Computed values

Task: estimate the r2SCAN meta-GGA result for monoclinic ordered Si0.5Ge0.5O2 (Cc).
Answer: theoretical VBM–CBM gap 5.4 eV

Task: estimate the HSE12s result for tetragonal Pd2Ni4ZnCd5 (I4/mmm).
Answer: theoretical VBM–CBM gap 0.0 eV

Q: What does HSE06 hybrid DFT give for monoclinic MgCdZnTeSe2 (C2)?
A: The theoretical VBM–CBM gap is 2.1 eV.

Task: estimate the WC result for tetragonal Cu4Zn3Al (I4/mmm).
Answer: theoretical VBM–CBM gap 0.0 eV

Task: estimate the GW (G₀W₀@r²SCAN) result for trigonal CdHg3Zn4S8 (P3m1).
Answer: theoretical VBM–CBM gap 1.1 eV

Task: estimate the HSE06 hybrid DFT result for orthorhombic CoAu5 (Cmmm) (remark: not the ground state).
Answer: theoretical VBM–CBM gap 0.0 eV

Q: What does AM05+U give for delafossite CuAlO2 (R-3m)?
A: The theoretical VBM–CBM gap is 2.3 eV.

In experiments on Zr (P6/mmm), the band gap is 0 eV (ω, a metal, no gap).
Q: What does N12-SX give for omega-Zr (P6/mmm)?
A: The theoretical VBM–CBM gap is 0.0 eV.

Task: estimate the r2SCAN meta-GGA result for tetragonal TaCoGe (P4/nmm) (-0.75% uniaxial strain parallel to [001]).
Answer: theoretical VBM–CBM gap 0.0 eV

Task: estimate the HSE06+D3(BJ) result for monoclinic NbOCl2Br (C2/m).
Answer: theoretical VBM–CBM gap 3.2 eV

Q: What does mBEEF give for tetragonal Mo2Ag2Cu (I4mm)?
A: The theoretical VBM–CBM gap is 0.0 eV.

Q: What does HSE06 hybrid DFT give for rhombohedral HfNbBN (R3m)?
A: The theoretical VBM–CBM gap is 0.0 eV.

In experiments on unstrained Ti3Au (A15, Pm-3n), the band gap is 0 eV (a metal, no gap).
Q: What does WC give for tetragonal Ti3Au (P4/mmm) (lattice fixed to that of Ti3Cu)?
A: The theoretical VBM–CBM gap is 0.0 eV.

Task: estimate the HSE12 result for ScZrRuRh (P4mm).
Answer: theoretical VBM–CBM gap 0.0 eV

Q: What does DFT (PBEsol) give for orthorhombic Hg2Pb2Te3Se (Fmm2)?
A: The theoretical VBM–CBM gap is 0.0 eV.

Task: estimate the HSE06 hybrid DFT result for monoclinic Ca2Tl3Al (Cm).
Answer: theoretical VBM–CBM gap 0.0 eV

As measured, Si0.5Ge0.5 (alloy, amorphous) has an optical gap of 1.45 eV (film, hydrogenated a-Si,Ge:H, about 50 at.% Ge, glow discharge, Tauc plot).
Q: What does BLYP give for rhombohedral ordered Si0.5Ge0.5 (R3) (at 7.5 GPa)?
A: The theoretical VBM–CBM gap is 0.0 eV.

Task: estimate the HSE06 hybrid DFT result for orthorhombic IrGa2 (Immm).
Answer: theoretical VBM–CBM gap 0.0 eV

Experimentally, ZnS (F-43m) has a band gap of 3.54 eV (β, 300 K).
Q: What does HSE06 hybrid DFT give for sphalerite (ZnS)?
A: The theoretical VBM–CBM gap is 3.4 eV.

Q: What does HSE06 hybrid DFT give for monoclinic GaScIn2N4 (Cm)?
A: The theoretical VBM–CBM gap is 2.2 eV.

Q: What does HSE06 hybrid DFT give for monoclinic K2CaCl4 (C2/m)?
A: The theoretical VBM–CBM gap is 6.4 eV.

Task: estimate the OFR2 result for cubic TiNbVW (F-43m) (at 1.5 GPa).
Answer: theoretical VBM–CBM gap 0.0 eV

Task: estimate the GW (G₀W₀@HSE06) result for trigonal Sr3SSe2 (P-3m1).
Answer: theoretical VBM–CBM gap 4.1 eV

Experiment gives unstrained WC (P-6m2) a band gap of 0 eV (a metal, no gap).
Task: estimate the HSE12+SOC result for hexagonal WC (P-6m2) (+2.4% uniaxial strain along [0001]).
Answer: theoretical VBM–CBM gap 0.0 eV

Task: estimate the HSE06 hybrid DFT result for tetragonal BaAg3Ge (I4mm).
Answer: theoretical VBM–CBM gap 0.0 eV

Q: What does HSE06 hybrid DFT give for CaBi2HfO6 (R3) (-3.6% biaxial strain in the (0001) plane)?
A: The theoretical VBM–CBM gap is 4.3 eV.

Task: estimate the HSE06 hybrid DFT result for hexagonal MoRu3Co2 (P-6m2).
Answer: theoretical VBM–CBM gap 0.0 eV

Task: estimate the HSE06 hybrid DFT result for tetragonal FeCu2Ga4 (I4/mmm) ((100)-plane biaxial strain: -2%).
Answer: theoretical VBM–CBM gap 0.0 eV

Q: What does DFT (PBEsol) give for tetragonal Pt4Zn6LiAu (I4/mmm)?
A: The theoretical VBM–CBM gap is 0.0 eV.

Q: What does HLE17 give for rhombohedral CdInBiTe (R3m)?
A: The theoretical VBM–CBM gap is 0.0 eV.

Measurements on unstrained ZnGeAs2 (I-42d) find a band gap of 1.15 eV.
Task: estimate the mTASK result for chalcopyrite ZnGeAs2 ((110)-plane biaxial strain: +2.4%).
Answer: theoretical VBM–CBM gap 0.7 eV

In the lab, unstrained SnNb2O6 (C2/c) shows an optical gap of 2.33 eV (roughly, with about 2.45 eV in most powders from a flux, at an unstated temperature, by diffuse reflectance).
Q: What does DD-PBE0 give for foordite SnNb2O6 ((001)-plane biaxial strain: -4.5%)?
A: The theoretical VBM–CBM gap is 2.5 eV.